Calculated properties

Task: estimate the PBEsol result for ordered In$_{0.5}$Ga$_{0.5}$As$_{0.5}$Sb$_{0.5}$ (Pmm2) (+1.2% equibiaxial strain in (100)).
Answer: volume 28.9 Å³/atom

Task: estimate the vdW-DF-cx result for NbTiSi$_2$ (Cmmm) (remark: doubtful).
Answer: mean Fermi velocity ⟨v$_F$⟩ 4.313 10⁵ m/s

Q: What does PBEsol give for a 2D slab of NbSTe?
A: The electronic DOS in a window of about ±0.2 eV centered on the Fermi energy is 1.131 states/eV per atom.

Task: estimate the LDA result for AgCrF$_3$ (I4/mcm) (spin-polarized, FM).
Answer: formation enthalpy -1.81 eV/atom

Task: estimate the RPBE result for LiNbO$_3$ (Pna2$_1$) ((001) in-plane biaxial strain of +2.4%, no out-of-plane cell relaxation) (remark: doubtful: it includes the strain energy of another functional's geometry).
Answer: E$_{strain}$ -11.44 meV per atom

Task: estimate the r2SCAN result for TiSi3O8 (C2/m).
Answer: theoretical lowest direct band-gap energy E$_{dir}$ 2.209 eV

Q: What does PET-OMAD-S (machine-learned potential) give for ordered Mg$_{0.5}$Zn$_{0.5}$Ag$_3$ (P4/mmm)?
A: The bulk modulus B is 100 GPa.

Task: estimate the AM05 result for MgZn$_2$O$_3$ (P3m1).
Answer: theoretical band gap E$_g$ 1.20 eV
Measurements on MgZn2O3 (alloy, P63mc) find a band gap of 3.99 eV (film, optical transmission).

Q: What does PBEsol give for ZrTi$_2$VO$_8$ (Cm)?
A: The net spin moment is 0.08 Bohr magnetons per atom.

Q: What does LDA give for Fe3CoNi8 (P2/m) (+3% biaxial strain in the (010) plane)?
A: The volume is 10.5 Å³/atom.

Q: What does rev-vdW-DF2 give for Ga$_6$SbBi$_5$ (Cm)?
A: The theoretical band gap E$_g$ is 0.00 eV.

Q: What does PBE give for HfTiO4 (P-4m2) (on the lattice of HfSnO4)?
A: The ⟨d$_{NN}$⟩ is 2.003 Å and the avg. NN distance at the Ti site (4 neighbors) is 1.982 Å.

Q: What does r2SCAN give for ordered SnHf$_{0.5}$Ti$_{0.5}$O$_3$ (Amm2) (lattice parameters set to Pb$_2$HfTiO$_6$ values)?
A: The theoretical lowest direct band-gap energy E$_{dir}$ is 2.228 eV.

Q: What does PBEsol give for Rb2PdI6 (Fm-3m) (-1.5% uniaxial strain along [111])?
A: The E$_{strain}$ is 0.553 meV per atom and the uniaxial normal stress (compression negative) is -0.320 GPa.

Task: estimate the HSE06 result for AlAgSTe (Pmm2).
Answer: theoretical band gap E$_g$ 0.53 eV

Task: estimate the LDA result for MoCo$_2$B$_4$ (Immm) (under uniaxial strain of -1% in the [001] direction).
Answer: electronic DOS in a window of about ±0.2 eV centered on the Fermi energy 0.272 states/eV per atom, E$_{strain}$ 1.438 meV per atom and uniaxial normal stress (compression negative) -5.912 GPa

Q: What does r2SCAN give for KOs$_2$S$_6$ (Fd$\bar{3}$m) (at p = 2 GPa)?
A: The electronic DOS in a window of about ±0.4 eV centered on the Fermi energy is 0.779 states/eV per atom.

Q: What does SCAN give for NaBiTiSnO6 (R3) (-2% uniaxial strain along [11-20])?
A: The theoretical band gap E$_g$ is 2.60 eV.

Q: What does PBE give for rutile GeO2 (P42/mnm)?
A: The volume is 9.6 Å³/atom.
In the lab, it shows a volume of 9.23 Å³/atom (diffraction).

Task: estimate the HSE06 result for BaPbTi2O6 (I4mm).
Answer: theoretical lowest direct band-gap energy E$_{dir}$ 3.563 eV

Q: What does PET-MAD-S 1.6 (machine-learned potential) give for Ag$_3$CuIn$_8$ (C222) (remark: without LO-TO splitting)?
A: The ω$_{max}$(Γ) is 182 cm^-1.

Task: estimate the MACE-MPA-0+D3(BJ) (machine-learned potential) result for In3GaSe2S2 (R3m).
Answer: lowest optical-branch frequency at the BZ center (negative for an imaginary mode) 23.82 cm^-1

Task: estimate the PBEsol result for cubic perovskite cesium cadmium fluoride.
Answer: ν (Hill average) 0.318, v$_L$ (polycrystal) 4.187 km/s, isotropic aggregate V$_S$ 2.163 km/s and elastic Debye temperature θ$_D$ 276.5 K
Measurements on it find a Poisson's ratio of 0.307 (cubic perovskite, 298 K, Hill average of single-crystal elastic constants, ultrasonic pulse), a longitudinal speed of sound of 4.226 km/s (perovskite (cubic), 298 K, Hill average from single-crystal constants, ultrasonic pulse) and a Debye temperature of 284.2 K (perovskite (cubic), 298 K, from elastic constants, from room-temperature elastic constants, Hill average).

Q: What does PBE give for B$_2$NP (R3m) (+2% equibiaxial strain in (0001))?
A: The volume is 9.2 Å³/atom.